DFT results

When Pd3MnBaB (Pnma) is calculated with PBE, the volume per atom is 18.1 Å³ per atom. When Pb2CaSb2 (P-3m1) is calculated with PET-MAD-S 1.6 (machine-learned potential), the volume per atom is 34.0 Å³ per atom. We ran GFN1-xTB (tight binding) on ordered W0.5Mo0.5S1.5Se0.5 (P3m1) (uniaxial strain ε = -3% along [0001]) (remark: doubtful: it relaxed to a cell whose proportions differ from the given one's by over 8%) and found that its volume per atom is 17.3 Å³ per atom. In experiments on ZrBaO3 (Pm-3m) at ambient pressure, the volume is 14.73 Å³/atom (diffraction). When cubic ZrBaO3 (under a pressure of 8 GPa, starting symmetry R3m) is calculated with PBEsol, the volume per atom is 14.1 Å³ per atom. Measurements on SiSe2 (Ibam) find a volume of 28.25 Å³/atom (diffraction). We ran PET-OMat-S (machine-learned potential) on SiSe2 (I-42d) and found that its volume per atom is 27.8 Å³ per atom. We ran PET-OMat-S (machine-learned potential) on ordered Cd0.125Hg0.25Zn0.625S (Pm) and found that its volume per atom is 22.5 Å³ per atom. When Co5VTm2B2 (P4/mbm) is calculated with PBE, the volume per atom is 12.0 Å³ per atom. When TiBiO3 (Pm-3m) is calculated with revTPSS, the volume per atom is 12.3 Å³ per atom.